1. MnRbCsO₃ (space group Cmce): DFT (r2SCAN) largest on-site spin moment 2.830 Bohr magnetons
2. FeMnNa₂F₆ (space group C2/m): HSE03 (remark: not the ground state) largest on-site spin moment 4.301 Bohr magnetons
3. MnS₂O₆ (space group P2₁/c): DFT (r2SCAN) largest on-site spin moment 4.460 Bohr magnetons
4. W₂NiLi₂O₈ (space group P1̄), biaxial ε∥ = +2%, (010) plane: LDA+U largest on-site spin moment 1.738 Bohr magnetons; vs experiment: unstrained W2NiLi2O8 (triclinic, P-1): ordered moment 1.8 μB (for Ni, 1.5 K, neutron powder diffraction)
5. GeCrTe₃, 2D slab, isotropic in-plane strain of +1%: DFT (r2SCAN) largest on-site spin moment 3.042 Bohr magnetons
6. vanadium(IV) oxide (space group Pnma): DFT (PBEsol) largest on-site spin moment 1.023 Bohr magnetons
7. ScCrO3 (space group Pnma): PBE+U largest on-site spin moment 2.910 Bohr magnetons; vs experiment: ordered moment 2.7 μB (for Cr, at 1.5 K, by neutron diffraction, on a powder)
8. vanadium(IV) selenide, 2D slab, isotropic in-plane strain of +1.6%: hybrid DFT (HSE06) (remark: not the ground state) largest on-site spin moment 1.325 Bohr magnetons
9. Gd12Co4GaAl (space group Immm): PBE+U largest on-site spin moment 7.040 Bohr magnetons
10. AlCoBi₂O₆ (space group Pmm2): LDA+U (remark: not the ground state) largest on-site spin moment 2.974 Bohr magnetons
11. CrWO₄ (space group Cmmm), under uniaxial strain of +0.5% in the [001] direction: RPBE largest on-site spin moment 2.646 Bohr magnetons
12. LiCoPO4 (space group I-4): rev-vdW-DF2 largest on-site spin moment 2.552 Bohr magnetons, total-energy difference E − E_Pnma -8.08 meV atom⁻¹; vs experiment: LiCoPO4 (Pnma): ordered moment 3.54 μB (for Co, at a low temperature, by neutron diffraction, on a single crystal)
13. Li2ZnV2O7 (space group P-421m): DFT (r2SCAN) largest on-site spin moment 0.000 Bohr magnetons
14. SnNiLa₂O₆ (space group P2₁/c), FM state: PBEsol+U largest on-site spin moment 1.793 Bohr magnetons
15. VLiOF₂ (space group C2/c): DFT (r2SCAN) largest on-site spin moment 1.860 Bohr magnetons
16. Ca2MnOsO6 (space group I4/m): PBE+U largest on-site spin moment 4.460 Bohr magnetons
17. Mo₂FeInO₈ (space group P1): PBE+U largest on-site spin moment 3.750 Bohr magnetons
18. Sr3Ni2O6 (space group R-3c): PBE+U largest on-site spin moment 1.770 Bohr magnetons
19. Nd2ZnO4 (space group I4/mmm): DFT (PBE) largest on-site spin moment 2.896 Bohr magnetons
20. CrNa₂SiO₅ (space group Pmmn): PBE+U largest on-site spin moment 2.110 Bohr magnetons
21. spinel tricobalt tetraoxide: WC (remark: not the ground state) largest on-site spin moment 2.210 Bohr magnetons; vs experiment: ordered moment 3.02 μB (normal spinel, for Co)
22. Sr2CaV2O6 (space group Imm2): DFT (r2SCAN) largest on-site spin moment 1.810 Bohr magnetons
23. Ba2MnOF6 (space group Cc): DFT (r2SCAN) largest on-site spin moment 2.810 Bohr magnetons
24. CoCs₂SiO₄ (space group Cmc2₁): PBE+U largest on-site spin moment 2.660 Bohr magnetons
25. Na5CoSO2 (space group P4/mmm), -0.5% biaxial strain in the (001) plane: revTPSS largest on-site spin moment 1.765 Bohr magnetons
26. HfBi₂NiO₆ (space group R3): PBEsol0 largest on-site spin moment 1.720 Bohr magnetons
27. Au₄Ni (space group Im3̄m), using the NiHg₄ cell parameters: DFT (PBEsol) largest on-site spin moment 0.043 Bohr magnetons, spin polarisation near the Fermi level -26.04 %
28. manganese monosulfide (space group P6₃/mmc), using the MnSe cell parameters: SCAN (remark: doubtful: it relaxed to a cell whose proportions differ from the given one's by over 8%) largest on-site spin moment 4.535 Bohr magnetons; vs experiment: unstrained MnS (α, Fm-3m): ordered moment 5 μB (for Mn, 4.2 K)
29. LiCo2F6 (space group P42nm): DFT (r2SCAN) largest on-site spin moment 3.140 Bohr magnetons
30. Cu2CdPbO4 (space group P4mm): rev-vdW-DF2 (remark: doubtful) largest on-site spin moment 0.109 Bohr magnetons
31. Ni3CuSnP10 (space group R3m): DFT (PBE) largest on-site spin moment 0.000 Bohr magnetons
32. chromous bromide (space group C2/m): DFT (LDA) (remark: not the ground state) largest on-site spin moment 3.389 Bohr magnetons